VTi2HfO8 (Pmmm, orthorhombic); DFT-PBEsol; lattice parameter along the a axis: 3.012 angstrom; lattice constant b: 6.530 angstrom; lattice parameter c: 6.544 angstrom; mass density: 5.847 g/cm3; mean nearest-neighbour distance: 1.954 angstrom; shortest O nearest-neighbour distance: 1.922 angstrom
GaIn3P4 (Pmmm, orthorhombic), at 1.5 gigapascals; DFT-PBEsol; lattice parameter along the a axis: 3.765 angstrom; lattice constant b: 3.787 angstrom; lattice parameter c: 10.90 angstrom; mass density: 5.750 g/cm3; mean nearest-neighbour distance: 2.688 angstrom; shortest P nearest-neighbour distance: 2.577 angstrom
AlIn2Sb3 (P3m1, trigonal); DFT-PBE; lattice parameter along the a axis: 4.578 angstrom; lattice parameter c: 11.23 angstrom; mass density: 5.067 g/cm3; mean nearest-neighbour distance: 2.772 angstrom
Al2Cu2Ag2Au3 (P3m1, trigonal), at 6 gigapascals; DFT-PBEsol; lattice parameter along the a axis: 4.333 angstrom; lattice parameter c: 8.092 angstrom; mass density: 12.46 g/cm3; mean nearest-neighbour distance: 2.595 angstrom; shortest Cu nearest-neighbour distance: 2.505 angstrom; longest Cu–X distance (X = first-shell neighbor): 3.133 angstrom
RhCo (R-3m), -1% uniaxial strain along [1-100]; DFT-PBEsol; lattice parameter along the a axis: 2.587 angstrom; lattice parameter c: 12.50 angstrom; mass density: 11.05 g/cm3; mean nearest-neighbour distance: 2.566 angstrom; shortest Co nearest-neighbour distance: 2.566 angstrom; longest Co–X distance (X = first-shell neighbor): 2.613 angstrom
Ge7Si3 (R3m, rhombohedral), under biaxial strain of -1.5% in the (0001) plane; DFT-PBEsol; lattice parameter along the a axis: 3.905 angstrom; lattice parameter c: 48.87 angstrom; mass density: 4.576 g/cm3; mean nearest-neighbour distance: 2.400 angstrom; shortest Si nearest-neighbour distance: 2.376 angstrom; longest Si–X distance (X = first-shell neighbor): 2.408 angstrom
MgS (P6_3mc, hexagonal), under biaxial strain of +2% in the (0001) plane; DFT-PBEsol; lattice parameter along the a axis: 4.083 angstrom; lattice parameter c: 25.56 angstrom; mass density: 2.029 g/cm3; mean nearest-neighbour distance: 2.454 angstrom; shortest Mg nearest-neighbour distance: 2.446 angstrom; longest Mg–X distance (X = first-shell neighbor): 2.473 angstrom; vs experiment: unstrained MgS (cubic, Fm-3m): density = 2.68 g/cm³ (theoretical density)
γ-Li3AsO4 (Pnma, orthorhombic); DFT-PBE; lattice parameter along the a axis: 10.89 angstrom; lattice constant b: 6.343 angstrom; lattice parameter c: 5.146 angstrom; mass density: 2.984 g/cm3; mean nearest-neighbour distance: 1.813 angstrom; shortest As nearest-neighbour distance: 1.719 angstrom; vs experiment: a = 10.76 Å (X-ray powder diffraction, on the paper's own axes), density = 3.07 g/cm³ (orthorhombic)
AlGa4Ni (I4/mcm, tetragonal); DFT-PBE; lattice parameter along the a axis: 6.297 angstrom; lattice parameter c: 9.784 angstrom
NaFe2AgF7 (Imma); PBE+U; lattice parameter along the a axis: 7.320 angstrom; lattice constant b: 10.79 angstrom; lattice parameter c: 7.762 angstrom
Ge8SSe7 (Pm, monoclinic), ε_[010] = +1.2%, uniaxial; rev-vdW-DF2; lattice parameter along the a axis: 8.623 angstrom; lattice constant b: 3.918 angstrom; lattice parameter c: 11.04 angstrom; mass density: 5.191 g/cm3; mean nearest-neighbour distance: 2.558 angstrom; shortest Se nearest-neighbour distance: 2.573 angstrom
PtHfSi (Pnma, orthorhombic), ε_[001] = +3%, uniaxial; DFT-PBEsol; lattice parameter along the a axis: 6.489 angstrom; lattice constant b: 3.835 angstrom; lattice parameter c: 7.737 angstrom; mass density: 13.86 g/cm3; mean nearest-neighbour distance: 2.568 angstrom; shortest Si nearest-neighbour distance: 2.493 angstrom; vs experiment: PtHfSi (Pnma): a = 6.55, b = 3.881, c = 7.505 Å (quoted from experiment, on the paper's own axes)
MoWO6 (P4mm, tetragonal), under biaxial strain of +1% in the (001) plane; DFT-r2SCAN; lattice parameter along the a axis: 5.348 angstrom; mass density: 5.489 g/cm3; longest Mo–X distance (X = first-shell neighbor): 1.907 angstrom; strain perpendicular to the (001) plane: -0.960 %
hexagonal NiTe, under biaxial strain of +0.5% in the (0001) plane; DFT-PBEsol; lattice parameter along the a axis: 3.993 angstrom; lattice parameter c: 5.150 angstrom; mass density: 8.700 g/cm3; mean nearest-neighbour distance: 2.608 angstrom; shortest Ni nearest-neighbour distance: 2.575 angstrom; longest Ni–X distance (X = first-shell neighbor): 2.641 angstrom; vs experiment: unstrained NiTe (NiAs type, P63/mmc): a = 3.95 Å (composition may deviate from nominal), density = 8.37 g/cm³ (X-ray density, X-ray powder diffraction)
Sc2YN3 (P-3m1, trigonal), under biaxial strain of -4.5% in the (0001) plane; DFT-PBEsol; lattice parameter along the a axis: 3.110 angstrom; lattice parameter c: 8.151 angstrom; mass density: 5.371 g/cm3; mean nearest-neighbour distance: 2.234 angstrom; shortest Sc nearest-neighbour distance: 2.216 angstrom; longest Sc–X distance (X = first-shell neighbor): 2.217 angstrom
HgYCsSe3 (Cmcm, orthorhombic), under biaxial strain of -1% in the (001) plane; DFT-r2SCAN; lattice parameter along the a axis: 4.230 angstrom; lattice constant b: 15.99 angstrom; lattice parameter c: 11.15 angstrom; mass density: 5.805 g/cm3; mean nearest-neighbour distance: 2.845 angstrom; shortest Hg nearest-neighbour distance: 2.602 angstrom; vs experiment: HgYCsSe3 (Cmcm): a = 4.223, b = 15.839, c = 10.997 Å (153 K, diffraction, on the paper's own axes); unstrained HgYCsSe3 (orthorhombic, Cmcm): density = 5.954 g/cm³ (single crystal, 153 K, calculated from X-ray cell)